Calculated properties

According to GGA-PBEsol, the (010) surface of FrRbCu2Te2 (space group Cm) (4.3 Å film) has a surface energy of 0.4 J/m2. At the r²SCAN level, BaSrPdAl (space group #160) shows an enthalpy of formation of -0.5 eV/atom. According to r²SCAN, arsenic at the selenium position (As_Se) (site 1 of 3) in Rb2Sb2SSe3 (space group #1) (1-in-12 replacement) has a net spin magnetization integrated over the cell of 1 Bohr magnetons and a largest atomic spin magnetic moment of 0.311 Bohr magnetons. At the HSE level, phosphorus at the selenium position (P_Se) (site 6 of 6) in HfZrPtSe6 (space group #156) (1-in-24 replacement) shows a calculated largest Eg near the Fermi energy of 0.474 eV and a calculated HOMO-LUMO gap of 0.000 eV. According to r²SCAN, sulfur at the oxygen position (S_O) (site 4 of 8) in SrCa3Hf4O12 (space group #6) (1-in-24 replacement) has a calculated largest Eg near the Fermi energy of 4.411 eV and a calculated HOMO-LUMO gap of 4.411 eV. At the v2-sregTM level, the (110) face of ThSb (space group #221) (film thickness 8.1 Å) shows an electron work function of 3.6 eV. According to HSE12s, ordered Cd0.6Zn0.4S (space group #44) has a calculated smallest valence-to-conduction band gap at the same k-point of 2.530 eV. At the vdW-DF-cx level, chlorine at the sulfur position (Cl_S) in Hf3SSe3Te2 (space group #156) (1-in-4 replacement) (remark: doubtful: it includes the strain energy of another functional's geometry) shows a substitution energy of 0.2 eV. At the PET-OMat-S+D3(BJ) (machine-learned potential) level, Ga5N3As2 (space group C2) shows an enthalpy of formation of -0.3 eV/atom. At the DFT-LDA level, a neutral P vacancy (site 2 of 2) in Al3N2P (space group Cm) (36-atom cell) shows a net spin magnetization integrated over the cell of 1 Bohr magnetons and a largest atomic spin magnetic moment of 0.098 Bohr magnetons. At the DFT-LDA level, the (110) face of LiMgN (space group #216) (film thickness 7.0 Å) shows a surface energy of 1.6 J/m2. At the GGA-PBEsol level, SrMg2Pt (space group #160) shows an electronic density of states near the Fermi level (within about 0.4 eV) of 0.540 states/eV per atom. According to r²SCAN, the (101) face of scheelite-type ScVO4 (film thickness 8.8 Å) has a calculated smallest valence-to-conduction band gap at the same k-point of 3.111 eV. When bulk ScVO4 (I41/amd) is measured, the optical gap is 3.49 eV (77 K, lowest band of the luminescence excitation spectrum). At the GGA-PBEsol level, Mo substituting for Zn in ZnTa2O6 (space group P42/mnm) (1 in 4) shows a net spin magnetization integrated over the cell of 2 Bohr magnetons. According to GGA-PBEsol, a neutral vacant calcium site (Vac_Ca) (13-fold site) in Ca2Pd3Sn2 (space group #160) (28-site supercell, all Δμ = 0 relative to the elemental phases) (remark: doubtful: the cell, or its vacuum, may be too small for this result) has a ΔEf of 1.6 eV. According to MACE-MPA-0 (machine-learned potential), Hf2Zr2Ni3As8 (space group #115) has a K0 of 134 GPa.